formula, space group, case, theory, remark, result, observed
CuAuCaGe2, "I-4m2, #119", -, DFT (PBEsol), -, "lowest q = 0 optical phonon frequency ν_opt (minus sign if imaginary) 24.51 1/cm; phonon resistivity ρph perpendicular to c at T = 300 K 22.29 μΩ cm; ρc (phonon-limited, 300 K) 11.67 μΩ cm; electron-phonon coupling constant λ 0.492; electron mean free path at 300 K 7.971 nm", -
AlGaCdZnCa, "C2, #5", -, hybrid DFT (HSE06), -, mean atomic volume 21 Å3/atom, -
AgZr6P2, "P-62m, #189", -, DFT (PBEsol), -, B0 134 GPa, -
TiLi2O3, "Cmmm, #65", -, SevenNet-0+D3(BJ) (machine-learned potential), without LO-TO splitting, highest phonon wavenumber at q = 0 (without LO–TO splitting) 635 1/cm, -
VLiMgO4, "Cmcm, #63", -, DFT (PBEsol), -, lowest q = 0 optical phonon frequency ν_opt (minus sign if imaginary) 110.2 1/cm, -
AlCuNiTi, "F-43m, #216", "(001) biaxial strain, ε = -1%", EAM (force field), without LO-TO splitting, highest phonon wavenumber at q = 0 (without LO–TO splitting) 257 1/cm, -
CaZrSi2O7, C2, -, TASK, -, calculated direct band gap 6.265 eV, -
Ba6S5Te, "C2/m, #12", -, PET-OMAD-S (machine-learned potential), -, lowest q = 0 optical phonon frequency ν_opt (minus sign if imaginary) 62.61 1/cm, -
Ag6Mg4SrBa, "P6/mmm, #191", "(10-10) biaxial strain, ε = +3%", DFT (r2SCAN), -, mean atomic volume 24 Å3/atom, -
In7NP6, "I-4m2, #119", -, hybrid DFT (HSE06), -, density 4.972 g/cm3; average nearest-neighbour interatomic distance 2.482 Å; unit cell dimension a 4.090 Å; length of lattice vector c 40.07 Å; average distance from the In site to its 4 nearest neighbors 2.500 Å, -
Nb4TiMo3, P4/mmm, -, DFT (PBEsol), -, electronic density of states near the Fermi level (within about 0.2 eV) 1.007 states/eV per atom, -
Co3Mo, "Pm-3m, #221", -, DFT (LDA), without LO-TO splitting, highest phonon wavenumber at q = 0 (without LO–TO splitting) 257 1/cm, -
β-cristobalite SiO2, "I-42d, #122", -, Tersoff (force field), without LO-TO splitting, highest phonon wavenumber at q = 0 (without LO–TO splitting) 1230 1/cm, SiO2 (P42/mnm): highest zone-centre phonon 966.2 cm⁻¹ (Raman)
SnPt2Rh, "P4/mmm, #123", -, DFT (PBEsol), -, lowest q = 0 optical phonon frequency ν_opt (minus sign if imaginary) 100.8 1/cm, -
YKSSe, "R3m, #160", -, MACE-MPA-0 (machine-learned potential), -, formation enthalpy -1.8 eV/atom, -
In4SeS3, "Cm, #8", "(100) biaxial strain, ε = +1%", PET-OMAD-S+D3(BJ) (machine-learned potential), without LO-TO splitting, highest phonon wavenumber at q = 0 (without LO–TO splitting) 302 1/cm, -
1T-HfTe2, -, at a pressure of 1.5 GPa, rVV10, -, mean atomic volume 30 Å3/atom, -
Zn5SeTe4, R3m, -, rev-vdW-DF2, doubtful: it includes the strain energy of another functional's geometry, formation enthalpy -0.5 eV/atom, -
AuAg2, "I4/mmm, #139", -, hybrid DFT (HSE06), without LO-TO splitting, highest phonon wavenumber at q = 0 (without LO–TO splitting) 143 1/cm, -
Al5P3NSb, "R3m, #160", -, SOGGA, -, formation enthalpy -0.3 eV/atom, -
ScSbGa2O6, "Pcc2, #27", -, DFT (r2SCAN), -, ω_max(Γ) of the simulation cell 738.6 1/cm, -
SrZn2InGa, I4mm, -, DFT (PBEsol), -, elastic tensor component C33 88.80 GPa; elastic tensor component C44 19.99 GPa; intraband plasma frequency ωp (isotropic average) 5.773 eV; in-plane Drude plasma frequency 5.517 eV; c-axis Drude plasma frequency 6.254 eV; direction-averaged ρλ 13.71 10⁻¹⁶ Ω m², -
InFeMn2, "F-43m, #216", -, DFT (PBEsol), not the ground state, electronic density of states near the Fermi level (within about 0.2 eV) 0.963 states/eV per atom; average Fermi velocity 1.522 10⁵ m/s; spin polarization near the Fermi level 32.21 %; modulus of rigidity (Hill average) 20.23 GPa; Hill-averaged Young's modulus 58.24 GPa; elastic tensor component C11 160.2 GPa, -
CaPd2As2P2, Immm, -, PET-MAD-S 1.6 (machine-learned potential), -, formation enthalpy -0.5 eV/atom, -